Computed values

Crystal  Space group  System  Functional  Result  lab value
SbF3  Fm-3m  -  r²SCAN  V/N 11.0 Å3/atom  SbF3 (Ama2): volume 16.76 Å³/atom (diffraction)
orthorhombic ordered Sn0.5Si0.5O2  Cmmm  +1% uniaxial strain along [100], other dimensions held  PBE+D3  calculated direct band gap 1.317 eV  -
trigonal Au2CdGeO4  P-3m1  on the lattice of Ag2CdGeO4  PBE+D3(BJ)  average nearest-neighbor distance 2.196 Å  -
Ag2PbSnSe4  I-4  -  PET-OMat-S (machine-learned potential)  V/N 31.4 Å3/atom  -